{"formula": "NaF", "sg": "Fm-3m", "case": "on the lattice of AgF", "xc": "PET-MAD-S 1.6 (machine-learned potential)", "remark": "without LO-TO splitting", "highest phonon wavenumber at q = 0 (without LO–TO splitting) [cm⁻¹]": 149, "measured": "unstrained NaF (Fm-3m): highest zone-centre phonon 250.5 cm⁻¹"}
{"formula": "zincblende PbS", "xc": "BLYP", "remark": "doubtful: the cell is unstable against strain in DFT", "elastic tensor component C11 [GPa]": 35.73, "elastic tensor component C12 [GPa]": 29.40, "elastic tensor component C44 [GPa]": -2.57}